DFT results

HISS gives LiCuGa2Se4 in I-4 (-0.75% uniaxial strain along [110]) a theoretical smallest direct gap of 2.586 eV.
DFT-HSE06 gives rhombohedral ordered Hg₀.₂₅Zn₀.₇₅Te in R3m, #160 a theoretical smallest direct gap of 1.209 eV.
GW (G0W0 from PBE) gives orthorhombic In₃BP₃Sb in Amm2, #38 a theoretical smallest direct gap of 0.723 eV.
TASK gives CaAg2GeS4 in I222 a theoretical smallest direct gap of 1.340 eV.
GW (G0W0 from PBEsol) predicts that tetragonal TiSiC₂ in P4̄m2, #115 has a theoretical smallest direct gap of 0.800 eV.
DFT (LDA) predicts that titanium dioxide-B ([001]–[010] shear strain: +2.25%) has a theoretical smallest direct gap of 2.959 eV. Experimentally, unstrained TiO2 (anatase, I41/amd) has a smallest direct gap of 3.98 eV (experiment quoted from earlier work).
DD-PBE0 predicts that LuAl2N3 in Imm2 has a theoretical smallest direct gap of 3.594 eV.
GW (G0W0 from PBE) gives rhombohedral rubidium iodate in R3m, #160 a theoretical smallest direct gap of 4.654 eV. Measurements on it find a band gap of 4.0 eV (powder).
DFT-HSE06 gives monoclinic Hg₂Cd₂Mg₂TeS₅ in C2, #5 ([010] axis strained uniaxially by +1.5%) a theoretical smallest direct gap of 1.580 eV, an energy relative to the unstrained cell of 0.500 meV/atom and a uniaxial stress, positive in tension of 0.416 GPa.
DFT-HSE06 predicts that SrCa4O5 in C2/m (-1.6% biaxial strain in the (001) plane) has a theoretical smallest direct gap of 5.417 eV.
DFT-HSE06 predicts that monoclinic Lu₄N₂S₂Se in C2/m, #12 (lattice fixed to that of Y₄N₂S₂Se) has a theoretical smallest direct gap of 2.668 eV.
HISS+SOC gives trigonal WGa₂Ba₃O₉ in P3̄m1, #164 a theoretical smallest direct gap of 4.568 eV.
r2SCANh gives monoclinic ordered Ga₀.₆Al₀.₄As₀.₆P₀.₄ in Cm, #8 a theoretical smallest direct gap of 2.300 eV.
DFT-HSE06 gives hafnon (hafnium silicate) (under 5 GPa) a theoretical smallest direct gap of 7.270 eV.
DD-r2SCANH+SOC gives orthorhombic CuKS in Cmcm, #63 a theoretical smallest direct gap of 2.021 eV.
TASK gives MgB2SiO6 in R-3 a theoretical smallest direct gap of 8.333 eV.